{"compound": "monoclinic POF", "space_group": "P2_1, No. 4", "method": "PET-MAD-S 1.6+D3(BJ) (machine-learned potential)", "V/N [Å^3/atom]": 15}
{"compound": "trigonal SnMn2F6", "space_group": "P-31m, No. 162", "method": "HSE06", "formation enthalpy [eV/atom]": -2.7}
{"compound": "tetragonal Hf2FePtSb2", "space_group": "I-42d, No. 122", "method": "HSE06", "formation enthalpy [eV/atom]": -0.7}
{"compound": "tetragonal Re4Fe2PtNi3", "space_group": "P4mm, No. 99", "method": "PBEsol", "V/N [Å^3/atom]": 13}
{"compound": "monoclinic TaW3S5Se3", "space_group": "Cm, No. 8", "system": "ε_biax = +1% in the (100) plane", "method": "r2SCAN+D3(BJ)", "maximum first-shell bond length around sulfur [Å]": 2.463, "(100) out-of-plane strain [%]": -0.299}
{"compound": "scheelite HfGeO4", "system": "ε_biax = -1.2% in the (110) plane", "method": "optB88-vdW", "theoretical E_g^dir [eV]": 4.437}
{"compound": "cubic ZrCo2In", "space_group": "Fm-3m, No. 225", "method": "r2SCAN", "theoretical energy gap [eV]": 0.0}
{"compound": "Hf4Ag3PdCu4", "space_group": "Cmmm", "method": "HSE06", "remark": "doubtful: it includes the strain energy of another functional's geometry", "formation enthalpy [eV/atom]": -0.2}
{"compound": "monoclinic Ga2AlPS3", "space_group": "Cm, No. 8", "method": "MACE-MPA-0 (machine-learned potential)", "min. optical phonon freq. at Γ (imag. as negative) [1/cm]": 75.19}
{"compound": "monoclinic ZrTiVSe6", "space_group": "Cm, No. 8", "method": "MS-B86bl", "density of states within about 0.2 eV of the Fermi energy [states/eV per atom]": 0.373, "spin polarization around the Fermi energy [%]": 63.13, "max. atomic spin moment m_s [μ_B]": 1.423}
{"compound": "tetragonal Sr2CaPBi", "space_group": "P4/mmm, No. 123", "system": "at a pressure of 6 GPa", "method": "PBEsol", "V/N [Å^3/atom]": 31}
{"compound": "hexagonal TaC", "space_group": "P6_3/mmc, No. 194", "method": "r2SCAN", "V/N [Å^3/atom]": 13, "experimental value": "TaC (Fm-3m): volume 11.04 Å³/atom (diffraction)"}
{"compound": "Ca2BiInS5", "space_group": "Cmc21", "method": "PBEsol", "formation enthalpy [eV/atom]": -1.2}
{"compound": "monoclinic Sc2BiSbSe6", "space_group": "Cm, No. 8", "system": "+1.5% [001]/[010] shear strain", "method": "LDA", "theoretical E_g^dir [eV]": 1.014}
{"compound": "tetragonal WPt7", "space_group": "I4/mmm, No. 139", "method": "r2SCAN", "density of states within about 0.2 eV of the Fermi energy [states/eV per atom]": 0.979}
{"compound": "trigonal PbHg3SSe3", "space_group": "P3m1, No. 156", "system": "ε_biax = -3% in the (0001) plane", "method": "vdW-DF", "elastic strain energy [meV atom⁻¹]": 11.31, "mean in-plane stress σ_∥ (positive = tensile) [GPa]": -1.798}
{"compound": "cubic Nb3Au", "space_group": "Pm-3n, No. 223", "system": "ε_biax = -1.2% in the (001) plane", "method": "SevenNet-l3i5 (machine-learned potential)", "V/N [Å^3/atom]": 18, "experimental value": "unstrained Nb3Au (Pm-3n): volume 17.56 Å³/atom (diffraction)"}
{"compound": "orthorhombic YTaN2O", "space_group": "Pmc2_1, No. 26", "system": "at a pressure of 20 GPa", "method": "PBEsol", "m_e* [m_e]": 0.37}
{"compound": "GaAl5As6", "space_group": "Pmm2", "method": "PBEsol", "V/N [Å^3/atom]": 23}
{"compound": "orthorhombic Cs2Li2NiPdSe4", "space_group": "Pmm2, No. 25", "method": "HSE06", "m_e* [m_e]": 0.62}
{"compound": "trigonal Hf4ZrS9Te", "space_group": "P3m1, No. 156", "method": "r2SCAN+D3(BJ)", "formation enthalpy [eV/atom]": -1.8}
{"compound": "tetragonal Nb2RuPt3Si4", "space_group": "P-4m2, No. 115", "system": "at a pressure of 15 GPa", "method": "r2SCAN", "unit-cell edge length a [Å]": 3.738, "c lattice constant [Å]": 10.38, "D_calc [g/cm3]": 11.27, "average nearest-neighbor distance [Å]": 2.412}
{"compound": "trigonal LuInPbCl6", "space_group": "P312, No. 149", "method": "r2SCAN", "formation enthalpy [eV/atom]": -1.8}
{"compound": "elpasolite Cs2KInF6", "method": "PBEsol", "isotropic shear modulus μ (Hill approximation) [GPa]": 16.37, "aggregate Young's modulus Y (VRH) [GPa]": 42.47, "c11 [GPa]": 71.49, "c12 [GPa]": 16.68, "c44 [GPa]": 11.44}